Simulation summary

- Mg3ZnIn [C2/m], (100) surface, 10.0 Å film: PET-OMat-S (machine-learned potential) surface energy 0.52 J/m2
- Sc4Zr5 [I4/mmm], (110) surface, 20.2 Å film: LDA work function 2.65 eV
- Sc4Pd2CuIn(10-10) surface [R-3m], t_film = 5.4 Å: PBEsol work function 3.49 eV
- BaRhPdSb2(100) surface [P4/nmm], t_film = 7.0 Å: r2SCAN+D3(BJ)+SOC work function 3.61 eV
- InGaAlAs3(11-20) surface [P3m1], t_film = 6.2 Å: HSE06 electron affinity 4.54 eV
- ordered Ta1.5Nb0.5Mn(110) surface [P4/mmm], t_film = 8.7 Å: HSE06 calculated band gap 0.00 eV
- TiTa2NbMo4 [R-3m]: HSE06 density of states within about 0.4 eV of the Fermi level 0.835 states/eV per atom
- Ti3SiO8 [Cm], V substituting for Ti (5-fold site), 1 in 9: HSE06 (remark: doubtful: the result may have an error that comes from the set-up or the analysis) largest spin moment on one atom 0.770 μB
- ScTeI, substitutional S on the Te site in a sheet, sublattice concentration 1/12: PBEsol calculated widest gap near the Fermi level 0.656 eV, calculated gap between filled and empty levels 0.656 eV
- Ti4In [Immm], (010) surface, 7.8 Å film: HSE06 density of states within about 0.2 eV of the Fermi level 1.096 states/eV per atom
- CsMnBiCl6(11-20) surface [P312], t_film = 6.8 Å: AM05 ionization energy 6.26 eV
- Ca5VO6 [C2/m]: PBEsol+DMFT (remark: not the ground state) largest lasting moment of a d shell in the paramagnet 2.935 μB, largest instantaneous moment of a d shell 3.004 μB
- ScMnAsO [P4/nmm], substitutional Cd on the Sc site, sublattice concentration 1/8: HSE12s net spin moment of the cell 35 μB, largest spin moment on one atom 4.152 μB
- Ag2AuGaF6(010) surface [C2/m], t_film = 12.8 Å: HSE06 calculated smallest direct gap 3.229 eV
- CoNi(010) surface [Pnma], t_film = 7.9 Å: HSE06 net moment 1.43 μB/atom
- Ir2AuZn3 [P4/mmm], (110) surface, 8.7 Å film: HSE06 calculated band gap 0.00 eV
- TiV3(001) surface [P4/nmm], t_film = 12.5 Å: r2SCAN density of states within about 0.2 eV of the Fermi level 1.546 states/eV per atom
- SrCa2Ir(001) surface [Cmcm], t_film = 9.2 Å: PBEsol surface energy 0.52 J/m2
- Nb2Pd9Bi [P4/mmm], neutral Nb vacancy, 24-site supercell, all Δμ = 0 relative to the elemental phases: PET-MAD-S 1.6 (machine-learned potential) defect formation energy 1.01 eV
- Ta2MoSe4Te2 [P3m1], Sb substituting for Te (site 2 of 2), 1 in 8: r2SCAN+rVV10 lattice constant a 3.467 Å, lattice constant c 20.73 Å, mean distance from the doped site to its 3 nearest neighbours 2.770 Å, change in volume per atom -0.299 %
- ordered WGe0.8Si1.2 [I4mm], substitutional Bi on the Ge site (site 3 of 4), with 25% bismuth: MS0 density of states within about 0.4 eV of the Fermi level 0.392 states/eV per atom
- CoNi3 [P-6m2]: PBEsol net moment 0.88 μB/atom; vs measured: CoNi3 (alloy, Fm-3m): saturation moment per atom = 0.9625 μB (magnetic induction)
- Na2HfI6 [R-3], sheet, 3 layers: mBEEF ionization energy 7.03 eV
- Ta2NbN3 [P-6], substitutional Mo on the Nb site, sublattice concentration 1/6: PBEsol substitution energy 2.28 eV